First-principles data

cubic perovskite SrFeO3, [001] axis strained uniaxially by +3% / r²SCAN+SOC / net magnetization 0.79 μB per atom; vs experiment: unstrained SrFeO3 (Pm-3m): saturation moment per atom 0.7 μB (in a saturating field, 4 K, pulsed-field magnetization along [111])
rhombohedral ZrTi3S8 [R-3m], P = 1.5 GPa / HISS / calculated band-gap energy 0.68 eV